Simulation summary

r²SCAN predicts that BaFe2Se4 (space group I4/m) has a gap slope with pressure of -46.7 meV/GPa, a theoretical gap slope with log volume of 1.27 eV, a theoretical least direct gap slope with log volume of 1.65 eV, a log moment slope with log volume of 0.33 and a hydrostatic bulk modulus of 27.1 GPa. r²SCAN gives BiCdO2F (space group P21/m, No. 11) a r2SCAN gap without the coupling of 3.16 eV. r²SCAN gives Li3AlMo2O6(AsO4)2 (space group P-1) an electron mass (at 23° from [1−11]) of 3.0 m_e, an electron mass (at 27° from the normal to the bc plane) of 5.3 m_e and an electron mass (at 10° from [1−1−1]) of 8.8 m_e. r2SCAN+U predicts that SrMg30MnO32 (space group P4/mmm, No. 123) has a volume of 9.6 Å³ per atom. r2SCAN+rVV10 predicts that NiBi3 (space group Im-3, No. 204) has a formation energy of 0.01 eV per atom. In experiments on NiBi3 (Pnma), the formation enthalpy is -8.001 kJ/mol (298.15 K, solution calorimetry in liquid Bi). r2SCAN shifted to the HSE06 gap predicts that CsZnScF6 (space group Imma) has a refractive index at 589 nm (along a) of 1.49, a refractive index at 589 nm (along b) of 1.47 and a refractive index at 589 nm (along c) of 1.48. r²SCAN predicts that EuCu5In (space group R-3m) has an elastic constant (C11) of 145 GPa, an elastic constant (C12) of 77.0 GPa, an elastic constant (C13) of 63.3 GPa, an elastic constant (C33) of 178 GPa, an elastic constant (C44) of 37.1 GPa and an elastic constant (C14) of -4.7 GPa. r²SCAN gives Zr3NbN (space group Pm-3m, No. 221) a mean Bader basin volume (Zr) of 16.7 Å³, a mean Bader basin volume (Nb) of 28.9 Å³ and a mean Bader basin volume (N) of 12.0 Å³. r²SCAN predicts that Y8CuSe4S3 (space group R-3m, No. 166) has a unscreened plasma energy of free electrons of 3.14 eV, a least unscreened plasma energy over polarisations of 2.88 eV, a lowest plasmon of 16.87 eV, a plasmonic quality −ε1/ε2 at 633 nm of 0.56, a sunlight absorbed by an opaque piece of 48 % and a daylight through a 10 nm film of 61 %. r2SCAN+rVV10 predicts that (NH4)2Cd3(SO4)3(OH)2·2H2O (space group Cmc21, No. 36) has an energy above hull of 1 meV/atom, a cohesive energy of 3.86 eV/atom and a density of 3.33 g/cm³. r2SCAN+rVV10 gives C6H7N3O2 (space group P21/c) an energy above hull of 319 meV/atom, a cohesive energy of 4.75 eV/atom and a density of 1.60 g/cm³. r2SCAN+U+rVV10 predicts that Tl2HgMnBr6 (space group P-1) has a magnetic moment of 0.00 μB per atom.